Calculations on a sheet of Ge2SSe (space group P21/m) (1 layer) with PBE0@PBE yield an ionisation energy of 5.12 eV. Measurements on Ge2SSe (alloy, Pnma) find an ionisation energy of 5.6 eV (XPS).
Calculations on the (110) fluorite-type SrCl<sub>2</sub> surface (12.2-Å-thick slab) with PBEsol yield an ionisation energy of 6.12 eV.
Calculations on the (001) orthorhombic Cs<sub>2</sub>Te surface (space group Pnma) (11.4-Å-thick slab) with PBEsol yield an ionisation energy of 3.02 eV. In the lab, Cs2Te (Pnma) shows an ionisation energy of 3.5 eV (photoemission threshold).
Calculations on a sheet of monoclinic MgPb<sub>3</sub>I<sub>8</sub> (space group P2/m) (thickness of 2 layers) with PBE+D3 yield an ionisation energy of 6.10 eV.
Calculations on a sheet of BN (space group P-6m2) (2 layers) with HSE06 (remark: doubtful) yield an ionisation energy of 6.65 eV.
With PBEsol, we obtain for the (0001) surface of hexagonal diamond Sn (space group P63/mmc) (3.8 Å film, hydrogen-capped) an ionisation energy of 4.90 eV.
Calculations on a (110)-oriented surface of argutite (GeO<sub>2</sub>) (15.6-Å-thick slab) with PBE yield an ionisation energy of 7.76 eV.
Calculations on the (10-10) trigonal ordered CuIn<sub>0.5</sub>Al<sub>0.5</sub>O<sub>2</sub> surface (space group P-3m1) (10.6-Å-thick slab) with PBE+D3(BJ) yield an ionisation energy of 4.91 eV.